DFT results

1. Zr3VC4 (Pm-3m, No. 221), +2% biaxial strain parallel to (110): DFT-LDA density of states N(E) averaged over approximately EF ± 0.2 eV 0.349 states/eV per atom, strain energy 15.76 meV/atom, mean in-plane stress σ∥ (positive = tensile) 10.49 GPa
2. Lu3TaO7 (Cmmm, No. 65): SevenNet-l3i5 (machine-learned potential) (remark: without LO-TO splitting) highest phonon wavenumber at q = 0 (without LO–TO splitting) 785 cm⁻¹
3. ordered AlP0.5As0.5 (R3m, No. 160), -0.5% biaxial strain parallel to (0001): PBE0@PBE computed band gap 2.6 eV
4. K4SnO4 (P-1, No. 2): HSE06@PBE computed direct gap Eg,dir 3.963 eV
5. ordered BaZr0.5Ti0.5O3 (Fm-3m, No. 225), +3% biaxial strain parallel to (001): DFT (PBEsol) mean atomic volume 14 Å^3/atom
6. alpha-LiAlO2 (R-3m), +1.5% biaxial strain in the (0001) plane: DFT (PBE) computed band gap 6.0 eV
7. KSbS2 (C2/c, No. 15), applied [001]–[010] shear of +1.12%: HSE06@PBE computed direct gap Eg,dir 2.326 eV [lab value: unstrained KSbS2 (C2/c): band gap = 1.67 eV (polycrystal, 300 K, database entry flagged as not calculated)]
8. TiNiZn2 (Fm-3m, No. 225): PW91 mean atomic volume 14 Å^3/atom
9. CuAu-ordered AgInSe2, +1.5% biaxial strain parallel to (110): DFT (PBEsol) strain energy 1.274 meV/atom, mean in-plane stress σ∥ (positive = tensile) 0.558 GPa
10. Bi2CTe (Cm, No. 8): DFT (PBE) mean atomic volume 26 Å^3/atom
11. wurtzite AlN: PET-OMat-S (machine-learned potential) (remark: without LO-TO splitting) highest phonon wavenumber at q = 0 (without LO–TO splitting) 708 cm⁻¹ [lab value: AlN (F-43m): highest zone-centre phonon = 646 cm⁻¹ (film, infrared spectroscopic ellipsometry)]
12. MoO3-II: GW (G0W0@PBE) computed band gap 3.1 eV [lab value: MoO3 (Pnma): optical gap = 3.1 eV (commercial sample, approximate, optical absorption edge)]
13. CdPSe3, 2D sheet, both in-plane lattice constants changed by +2%: HSE06@PBE IP 6.2 eV
14. Bi2InSbTe6, sheet, +1% biaxial strain in its plane: DFT (PBE) strain energy 1.130 meV/atom, average in-plane stress σ2D (+ tensile, − compressive) 0.652 N/m
15. AgGaSSe, 2D sheet, constrained to the InGaSSe lattice: PBE+D4 (remark: doubtful) vacuum work function 5.3 eV
16. Mo2CuNiAl8 (P4/mmm, No. 123), -2.4% biaxial strain parallel to (100): EAM (force field) strain energy 1.131 meV/atom, mean in-plane stress σ∥ (positive = tensile) -0.484 GPa
17. CrVTe4 (P2/m, No. 10): LDA (VWN) density of states N(E) averaged over approximately EF ± 0.2 eV 0.781 states/eV per atom, spin polarization near EF 67.93 %, highest spin magnetic moment among all atomic sites 2.611 Bohr magnetons
18. SnSi5Ge6 (C2, No. 5), +3% axial strain along [010] at fixed cross-section: DFT (PBEsol) (remark: doubtful) average electron effective mass 0.26 m₀
19. TiAl (P-6m2), -1.6% biaxial strain in the (11-20) plane: EAM (force field) lowest Γ-point phonon frequency excluding acoustic modes (imaginary reported as negative) 100.3 cm⁻¹
20. BeSO4 (F-43m, No. 216): PBE+D3(BJ) computed direct gap Eg,dir 6.147 eV
21. LiMgP (P4/nmm, No. 129): PET-OMat-S (machine-learned potential) mean atomic volume 19 Å^3/atom
22. Cu2MnSn (Cmcm, No. 63), -1.5% biaxial strain parallel to (100): r2SCAN meta-GGA a 5.775 angstrom, b-axis length 9.532 angstrom, c-axis lattice parameter 4.296 angstrom, density 8.448 g/cm^3, average nearest-neighbour interatomic distance 2.649 angstrom, shortest Cu–neighbor distance in the first coordination shell 2.620 angstrom
23. HfSnSi2O8 (I-4m2, No. 119), -1.5% biaxial strain parallel to (001): r2SCAN meta-GGA computed direct gap Eg,dir 3.785 eV
24. ordered In0.2Ga0.4Al0.4P (R3m, No. 160), -1.5% biaxial strain parallel to (11-20): PET-MAD-S 1.6 (machine-learned potential) strain energy 4.829 meV/atom, mean in-plane stress σ∥ (positive = tensile) -2.482 GPa
25. ordered Rb0.5K0.5MnF4 (C2/m, No. 12): PBE+U enthalpy of formation -3.0 eV per atom
26. ZrSn3S8 (R-3m, No. 166): DFT (PBE) mean atomic volume 24 Å^3/atom
27. Ni2W3 (Immm, No. 71): PET-OMat-S (machine-learned potential) polycrystalline shear modulus in the Voigt-Reuss-Hill approximation 73.87 GPa, modulus of elasticity (Hill average) 201.1 GPa, νH 0.361, polycrystalline P-wave velocity 4.647 km/s, polycrystalline shear wave velocity 2.167 km/s, Debye temperature (elastic) 300.5 K
28. rock-salt AgBr, 3 GPa: DFT (PBEsol) mean atomic volume 22 Å^3/atom [lab value: AgBr (Fm-3m) at ambient pressure: volume = 24.07 Å³/atom (diffraction)]
29. rock-salt NaBr (Fm-3m, No. 225), 6 GPa: DFT (PBE) mean atomic volume 23 Å^3/atom [lab value: NaBr (Fm-3m) at ambient pressure: volume = 26.65 Å³/atom (305 K, diffraction)]
30. Cs4RhCuC4 (P-3m1, No. 164), +3% biaxial strain parallel to (11-20): vdW-DF mean atomic volume 32 Å^3/atom
31. TaVN2 (P-6m2, No. 187), -2% biaxial strain parallel to (0001): DFT (PBEsol) lowest Γ-point phonon frequency excluding acoustic modes (imaginary reported as negative) 238.3 cm⁻¹
32. Ba4EuGa5Pb (Amm2, No. 38): PBE+U magnetic moment per atom 0.0 μB per atom